Pu2SOF2 (P-4m2, #115) was studied in hybrid DFT (HSE06) (remark: doubtful), where its calculated band gap equals 2.48 eV.
A neutral W vacancy in WMnFe4 (F-43m) (24-atom cell) was studied in DFT (PBEsol), where its DOS within ~0.4 eV of E_F equals 1.120 states/eV per atom, its spin polarization near the Fermi level equals -1.98 % and its largest local magnetic moment (spin contribution) equals 3.065 μ_B.
Within hybrid DFT (HSE06), the (11-20) surface plane of barium gallium tin hydride (BaGaSnH) (P3m1, #156) (6.8 Å thin film) (remark: doubtful: the cells may differ in a second way, such as a distortion that only some of them made, so their differences needn't come from the stated change) is found to have a calculated band gap of 0.25 eV.
Within hybrid DFT (HSE06), RbAlSbH (R3m) is found to have a lattice parameter along the a axis of 4.394 Å, a c lattice constant of 19.84 Å, a density of 3.533 g/cm³, an average distance from each atom to its closest neighbor of 2.215 Å and a smallest interatomic separation of 1.658 Å.
Within PBEsol+D3(BJ), a neutral Cs vacancy (V_Cs) in cesium lutetium silver chloride (Cs2LuAgCl6) (Fm-3m, #225) (40-site supercell, all Δμ = 0 relative to the elemental phases) (remark: doubtful: it includes the strain energy of another functional's geometry) is found to have a formation enthalpy of 5.32 eV.
Within vdW-DF-cx, the (010) Pb4SnS3Se2 surface (Cm, #8) (6.3 Å thin film) is found to have an E_vac − E_VBM of 4.53 eV.
The (100) surface plane of Ca-Ag-In compound Ca2AgIn (Pmma, #51) (10.5 Å thin film) was studied in DFT (PBEsol), where its WF equals 3.14 eV.
Within DFT (r2SCAN), Hf replacing Zr (Hf_Zr) (site 1 of 2) in zirconium nitride (Zr3N2) (C2/m, #12) (1 out of 21) is found to have a DOS within ~0.4 eV of E_F of 0.422 states/eV per atom.
The (100) surface of CsAsF4 (C2) (11.4 Å film) was studied in hybrid DFT (HSE06), where its calculated lowest direct bandgap equals 6.333 eV.
The (10-10) surface plane of Zr-Rh-Au-Al compound Zr3Rh2AuAl3 (P-62m, #189) (6.3 Å thin film) was studied in DFT (r2SCAN), where its average distance from each atom to its closest neighbor equals 2.641 Å, its film thickness t from the outermost nuclear positions equals 4.761 Å and its smallest interatomic separation equals 2.566 Å.
titanium selenide (Ti3Se4) (P6_3/m, #176) was studied in hybrid DFT (HSE06), where its DOS within ~0.4 eV of E_F equals 0.360 states/eV per atom.
Within DFT (r2SCAN), the (110) surface plane of Mn-Ni-Sn compound MnNiSn (F-43m, #216) (6.1 Å thin film) is found to have a surface formation energy of 1.33 J/m².
Within MACE-MPA-0 (machine-learned potential), NbN (niobium mononitride) (Pm-3m, #221) is found to have an atomic volume of 13.1 Å^3/atom. In the lab, NbN (Fm-3m) shows a volume of 10.57 Å³/atom (diffraction).
A neutral C vacancy (V_C) (site 2 of 5) in Nb2Si3C5 (P3m1, #156) (40-site supercell, all Δμ = 0 relative to the elemental phases) was studied in DFT (LDA) (remark: doubtful: it includes the strain energy of another functional's geometry), where its formation enthalpy equals 1.64 eV.
Within optB88-vdW, Os replacing Fe (Os_Fe) in Sc-Fe-Al compound ScFeAl5 (P4/mmm, #123) (1 out of 4) is found to have a DOS within ~0.4 eV of E_F of 0.411 states/eV per atom.
BaTiF6 (barium hexafluorotitanate) (R-3m, #166) was studied in DFT (PBEsol), where its atomic volume equals 14.1 Å^3/atom.
Ge replacing Ga (Ge_Ga) (12-fold site) in La-Ga-Al compound La3Ga3Al8 (Immm, #71) (1 out of 9) was studied in hybrid DFT (HSE06), where its DOS within ~0.4 eV of E_F equals 0.301 states/eV per atom.
Within hybrid DFT (HSE06), a neutral La vacancy (V_La) in strontium lanthanum cobalt hydride (SrLaCoH6) (F-43m, #216) (36-site supercell, all Δμ = 0 relative to the elemental phases) (remark: doubtful: it includes the strain energy of another functional's geometry) is found to have a formation enthalpy of 2.92 eV.
Within DFT (PBEsol), neutral Ga on the Ir site (Ga_Ir) (10-fold site) in Y-Ir-Ga compound Y4Ir4Ga (C2/m, #12) (27 atoms/cell) is found to have a DOS within ~0.4 eV of E_F of 0.621 states/eV per atom.
manganese aluminum silicide (MnAlSi) (P4/nmm, #129) was studied in hybrid DFT (HSE06), where its DOS within ~0.4 eV of E_F equals 0.303 states/eV per atom, its spin polarization near the Fermi level equals -36.01 % and its largest local magnetic moment (spin contribution) equals 3.585 μ_B.
Within hybrid DFT (HSE06), the (10-10) surface plane of Ru-Ni compound Ru5Ni (R32, #155) (5.3 Å thin film) (remark: doubtful: it includes the strain energy of another functional's geometry) is found to have a surface formation energy of 3.38 J/m².
Within DFT (PBEsol), the (001) surface of CuTeSe (P213) (6.3 Å film) is found to have a WF of 5.08 eV.
Within DFT (LDA), the (11-20) surface plane of Sc-Au-In compound ScAuIn (P-6m2, #187) (9.3 Å thin film) (remark: doubtful: it includes the strain energy of another functional's geometry) is found to have a surface formation energy of 1.56 J/m².
the Mg-Cd-Ga compound MgCd3Ga5 (Fmm2, #42) was studied in HISS, where its calculated band gap equals 0.00 eV.
TaNb2MoW2 (C2/m) was studied in PET-MAD-S 1.6 (machine-learned potential), where its formation energy equals -0.05 eV/atom.
Within PET-OMat-S (machine-learned potential), Ga2Al2TeSe5 (P1, #1) is found to have a G_H of 19.38 GPa, a VRH Young's modulus of 47.01 GPa, an ω_max(Γ) of the simulation cell of 380.9 cm⁻¹, an energy of mixing ΔE_mix (reference states: GaAlTe3 and GaAlSe3, both in space group Cc) of 11.12 meV per atom, a ν_VRH of 0.213 and an aggregate compressional wave velocity V_P of 3.480 km s⁻¹.
Within DFT (r2SCAN), the (110) surface of Bi2Pd (Fm-3m) (7.2 Å film) is found to have a DOS within ~0.2 eV of E_F of 0.427 states/eV per atom.
Within MS-B86bl, Ir replacing Rh (Ir_Rh) (site 2 of 2) in La-Rh-Ag compound La8Rh5Ag (I-4, #82) (1 out of 10) (remark: doubtful: it includes the strain energy of another functional's geometry) is found to have a ΔE_sub of 0.05 eV.
Within DFT (r2SCAN), Ge replacing Nb (Ge_Nb) in A15 niobium stannide (Pm-3n, #223) (1 out of 24) is found to have a ΔE_sub of 0.18 eV.
magnesium tin oxide (Mg6Sn2O) (P-3m1, #164) was studied in SevenNet-l3i5 (machine-learned potential), where its bulk modulus B_0 equals 65 GPa.
Within EAM (force field), the Cu-Au-Ag compound CuAu3Ag6 (C2, #5) is found to have a bulk modulus B_0 of 126 GPa.
Within BEEF-vdW, the (010) surface of Sc4NS (C2/m) (5.0 Å film) (remark: doubtful: it includes the strain energy of another functional's geometry) is found to have a surface formation energy of 1.46 J/m².